{"compound": "Mg2AuCd", "space_group": "Fm-3m", "system": "(110) surface, 9.4 Å film", "method": "WC", "remark": "doubtful: it includes the strain energy of another functional's geometry", "surface formation energy [J/m2]": 0.75}
{"compound": "Ni3 Pt1", "system": "film, in (111) orientation,, ~8 Å thick, outermost Pt replaced by Mn", "method": "DFT (PBE)", "mean nearest-neighbour distance [Å]": 2.522, "thickness d from the bottommost to the topmost atom [Å]": 6.385, "nearest-neighbour distance from a substitution site to the rest of the slab [Å]": 2.586}
{"compound": "Bi3 Sb1 Se6", "system": "two-dimensional structure", "method": "PBE+D3(BJ)", "remark": "doubtful", "conduction band minimum below the vacuum level [eV]": 4.93}
{"compound": "S2 Sn1 Zn1", "space_group": "R3m", "system": "two-dimensional structure, 4-layer stack", "method": "DFT (LDA)", "remark": "doubtful: the gap is so narrow that the bands may be inverted", "harmonic mean of the directional hole effective masses [mₑ]": 1.794}
{"compound": "Pt", "method": "DFT (LDA)", "volume per atom [Å³/atom]": 14.7, "expt.": "volume 15.09 Å³/atom (diffraction)"}
{"compound": "(11-20) ordered HgSe₀.₄Te₀.₆ surface", "space_group": "R3m", "system": "6.8 Å thick film", "method": "DFT (PBEsol)", "conduction band minimum below the vacuum level [eV]": 4.38}
{"compound": "(1 0 0) ordered Mg₀.₂Zn₀.₈O surface", "space_group": "I-4", "system": "14.4 Å thick film", "method": "DFT (PBEsol)", "calculated direct band gap [eV]": 1.143, "expt.": "Mg0.2Zn0.8O (alloy, Fm-3m): smallest direct gap 4.73 eV (film, abstract says band gap)"}
{"compound": "TaWMoAs3", "space_group": "Pm", "method": "RPBE", "near-Fermi-level density of states (DOS, window half-width ≈ 0.4 eV) [states/eV per atom]": 0.461}
{"compound": "(1 0 0) Cu1 H2 surface", "space_group": "P4₂/mnm", "system": "12.5 Å thick film", "method": "PET-MAD-S 1.6 (machine-learned potential)", "surface formation energy [J/m2]": 0.30}
{"compound": "(11-20) Al1 As1 B2 P2 surface", "space_group": "P3m1", "system": "3.5 Å thick film", "method": "DFT (PBE)", "conduction band minimum below the vacuum level [eV]": 4.11}
{"compound": "(1 1 0) Hf1 S4 Sn1 surface", "space_group": "Imma", "system": "10.3 Å thick film", "method": "HSE06@PBE", "calculated band-gap energy [eV]": 1.98}
{"compound": "(0 0 1) ordered Hf₀.₅Ti₀.₅Si₂ surface", "space_group": "P2/c", "system": "12.1 Å thick film", "method": "DFT (PBEsol)", "electron work function [eV]": 4.73}
{"compound": "(11-20) ordered CaCl₁.₅Br₀.₅ surface", "space_group": "P-6m2", "system": "4.7 Å thick film", "method": "PBE+D3(BJ)", "conduction band minimum below the vacuum level [eV]": 1.79}
{"compound": "CdSnSb2", "space_group": "R3m", "method": "DFT (PBE)", "remark": "without LO-TO splitting", "ω_max(Γ) [cm⁻¹]": 174}
{"compound": "Ag2 Ba2 C1 S1", "space_group": "P-6m2", "method": "DFT (PBEsol)", "near-Fermi-level density of states (DOS, window half-width ≈ 0.4 eV) [states/eV per atom]": 0.208}
{"compound": "(1 0 0) Ge2 Si2 Ti1 Zr1 surface", "space_group": "C2", "system": "4.4 Å thick film", "method": "MACE-MPA-0 (machine-learned potential)", "surface formation energy [J/m2]": 1.25}